{"formula": "InGa7Se5S3", "sg": "P3m1", "case": "neutral Ga interstitial, 48-atom cell", "xc": "LDA", "calculated gap between the highest occupied and lowest unoccupied levels [eV]": 0.000}
{"formula": "InGa3AsSb3", "sg": "R3m", "case": "neutral H at an interstitial site, 32-atom cell", "xc": "optB88-vdW", "mean density of states in a window of roughly ±0.4 eV centred on E_F [states/eV per atom]": 0.131}
{"formula": "Cu2FeSiSe4", "sg": "Fmm2", "case": "Sb substitutional on Si, 1 in 4", "xc": "HSE06", "remark": "doubtful: the moment doesn't fit the electron count, so bands are partly filled on this k-mesh", "calculated largest gap near E_F [eV]": 0.270, "calculated gap between the highest occupied and lowest unoccupied levels [eV]": 0.000, "total spin moment per cell [Bohr magnetons]": 0.500, "maximum site-projected spin moment [Bohr magnetons]": 3.476}
{"formula": "alpha-cristobalite germanium(IV) oxide", "case": "Cd substitutional on Ge, 6.25% Cd", "xc": "HSE06", "calculated largest gap near E_F [eV]": 3.244, "calculated gap between the highest occupied and lowest unoccupied levels [eV]": 1.074, "total spin moment per cell [Bohr magnetons]": 2, "maximum site-projected spin moment [Bohr magnetons]": 0.403, "experiment": "undoped GeO2 (rutile, P42/mnm): band gap 4.6 eV (single crystal, spectroscopic ellipsometry)"}